hexagonal TiMoS2Se2 [P-6m2, No. 187], Cl replacing S, 1 in 8 by PBE+D3(BJ) → length of lattice vector a 3.290 Å, c-axis lattice parameter 12.21 Å, average distance from the impurity site to the 3 nearest atoms 2.528 Å, ΔV_atom/V_atom 1.122 %
cesium iodide, (001)-oriented film, about 8 Å thick, with Rb for the outermost Cs by DFT (PBEsol) → ionization potential 5.63 eV
cubic calcium fluoride [Fm-3m, No. 225], neutral native Ca interstitial, 24-atom cell by DFT-LDA → maximum atomic displacement in the host lattice 0.279 Å
rhombohedral BaPbSSe [R3m, No. 160] by DFT (PBE) → directionally averaged hole effective mass (harmonic mean) 0.423 m₀
wurtzite CdS [P63mc], (10-10) surface, 3.6 Å film by DFT (PBE) → electron affinity (EA) 3.85 eV [observed: CdS (P63mc): electron affinity 4.5 eV]
D019 Mg3Sn (0001) surface, 7.7 Å film by DFT-LDA → vacuum work function 3.45 eV
zinc telluride (110) surface, 4.4 Å film by hybrid DFT (HSE06) → ionization potential 5.95 eV [observed: ionisation energy 5.76 eV ((110) face)]
rhombohedral InSbTe3 [R3m, No. 160], 2D form, 1 layer by DFT-LDA (remark: doubtful) → electron affinity (EA) 5.15 eV
tetragonal LaMn2Si2 (101) surface [I4/mmm, No. 139], 7.4 Å film by DFT (PBE) → vacuum work function 4.16 eV
beta-tin silicon by DFT (PBEsol) → length of lattice vector a 4.769 Å, c-axis lattice parameter 2.643 Å
tetragonal Ti2NbN3 (001) surface [I4/mmm, No. 139], 12.8 Å film by DFT-LDA (remark: doubtful: it includes the strain energy of another functional's geometry) → surface energy σ 1.98 J/m²
triclinic ordered Mg0.25Zn0.75Cl2 [P1, No. 1], Br replacing Cl (site 4 of 8), 1 in 16 by HSE06@PBE → calculated maximum gap around the Fermi energy 5.455 eV, calculated E_gap (HOMO-LUMO) 5.455 eV
tetragonal RuCuAl4 (100) surface [I422, No. 97], 11.9 Å film by DFT (PBEsol) → surface energy σ 1.84 J/m²
monoclinic indium monoselenide, 2D form, 1 layer by PBE+D3(BJ) → cleavage energy E_cl 0.46 J/m²
α-thallium, neutral interstitial B atom, under -1% of biaxial strain in the (0001) plane, 36-atom cell by DFT (r2SCAN) (remark: doubtful) → density of states N(E) averaged over approximately E_F ± 0.4 eV 0.412 states/eV per atom
rhombohedral AlBN2 (11-20) surface [R3m, No. 160], 8.5 Å film by DFT (PBEsol) → ionization potential 5.05 eV
rock-salt zinc oxide (001) surface [Fm-3m, No. 225], 12.8 Å film by PBE0@PBE → calculated direct gap E_g,dir 4.490 eV [observed: bulk ZnO (wurtzite, P63mc): band gap 3.2 eV]
trigonal TiSiC2 [P3m1, No. 156], P replacing C (site 2 of 6), 1 in 24 by DFT (PBE) → net spin magnetization integrated over the cell 0.983 μ_B, largest on-site spin moment 0.158 μ_B
orthorhombic BaAg2SnSe4 (010) surface [I222, No. 23], 11.6 Å film by DFT (PBE) → surface energy σ 0.15 J/m²
hexagonal Pt3In2 (0001) surface [P6_3/mmc, No. 194], 13.7 Å film by DFT (PBE) (remark: doubtful) → density of states N(E) averaged over approximately E_F ± 0.2 eV 0.400 states/eV per atom
trigonal ordered In0.5Ga0.5Sb (11-20) surface [P3m1, No. 156], 11.1 Å film by DFT (PBE) → electron affinity (EA) 3.80 eV
cubic niobium monocarbide (110) surface [F-43m, No. 216], 5.1 Å film by DFT (r2SCAN) → vacuum work function 3.84 eV [observed: NbC (Fm-3m): work function 3.8 eV]
tetragonal LiAgCl2 [P4/mmm, No. 123] by PET-OMAD-S (machine-learned potential) → VRH shear modulus G 12.50 GPa, E_Hill 34.40 GPa, elastic tensor component C11 62.79 GPa, elastic tensor component C12 40.28 GPa, elastic tensor component C13 35.31 GPa, elastic tensor component C33 70.02 GPa
Ta3AlC2 MAX phase by DFT (PBE) → length of lattice vector a 3.102 Å, c-axis lattice parameter 19.29 Å [observed: a = 3.09, c = 19.15 Å (MAX phase)]